Calculated properties

At the DFT-r2SCAN level, VScGe in I4/mmm, No. 139 shows a maximum atomic magnetic moment μ_max of 1.81 μ_B, a saturation magnetisation μ_0M_s of 0.00 T, a magnitude of the spin polarization at the Fermi level of 0.00 % and an E(lowest non-FM order) − E(FM) of -160 meV per magnetic atom.
At the DFT-r2SCAN level, Ni₂SrGe₂ in I4/mmm, No. 139 shows a G of 39 GPa and a Young's modulus E of 99 GPa.
At the DFT-r2SCAN level, the CrFe₂Ge (211) surface in Fm3̄m, No. 225 shows a surface energy γ of 1.88 J/m^2.
At the r²SCAN+rVV10 level, Ir₂Y₅O₁₂ in C2/m, No. 12 shows a compression modulus of 168 GPa.
Measurements on MgSiN2 (Pna21) find a shear modulus of 113 GPa (powder) and a Young's modulus of 281 GPa (powder). According to r²SCAN+rVV10, orthorhombic magnesium silicon nitride in Pna2₁, No. 33 has a G of 113 GPa and a Young's modulus E of 283 GPa.
At the DFT-HSE06 level, MgGdCsTe₃ in Cmcm, No. 63 shows a computed band gap of 2.47 eV.
According to DFT-r2SCAN, CaB₂C₆ in Amm2, No. 38 has a volume per atom of 11.4 Å^3/atom.
At the DFT-r2SCAN level, Zr3N2 in Immm shows a mass per unit volume of 6.84 g/cm3, a formation energy with respect to competing phases of 9 meV atom⁻¹, an atomisation energy per atom of 6.93 eV atom⁻¹ and a density of states at the Fermi energy of 0.39 per eV per atom.
At the r²SCAN+U level, V₂MnO₅ in Cmcm, No. 63 shows a mass per unit volume of 4.30 g/cm3 and a formation energy with respect to competing phases of 24 meV atom⁻¹.
At the DFT-r2SCAN level, Cd₂SeS in I4̄2d, No. 122 shows a computed minimum direct energy gap of 1.25 eV.
At the DFT-r2SCAN level, Ag₂YLiSb₂ in P3̄m1, No. 164 shows a heat of formation of -0.61 eV atom⁻¹.
According to DFT-PBEsol, monoclinic indium vanadate in C2/m, No. 12 has a weighted surface energy of the Wulff shape of 0.436 J/m^2, a Wulff area ratio A_{hkl}/A_total for the dominant form of 75 %, a degree of flatness of the equilibrium particle shape of 1.03, an elongation of the crystal's equilibrium form of 1.61, a degree of sphericity of the equilibrium crystal habit of 0.78 and a nanoparticle formation energy (size 5 nm) of -2.013 eV atom⁻¹.
At the DD-r²SCANH with spin-orbit coupling level, Bi₄Se₃S₃ in Pmc2₁, No. 26 shows a DD-r2SCANH minimum direct gap minus fundamental gap of 0.00 eV.
At the r²SCAN+rVV10 level, CdBe2Te3 in Cc shows a volume per atom of 25.9 Å^3/atom.
At the DFT-r2SCAN level, interstitial B in Sm2TmSi2 in P4/mbm (remark: 4f moments left out) shows a B binding energy (one added atom) of -0.43 eV, a ΔV on adding one B atom of 10.0 Å^3 and a change in the cell's net magnetic moment due to a single boron interstitial of -2.44 μ_B.
At the DFT-r2SCAN level, Ga₃La₄Ge in Pmm2, No. 25 shows a volume per atom of 27.9 Å^3/atom.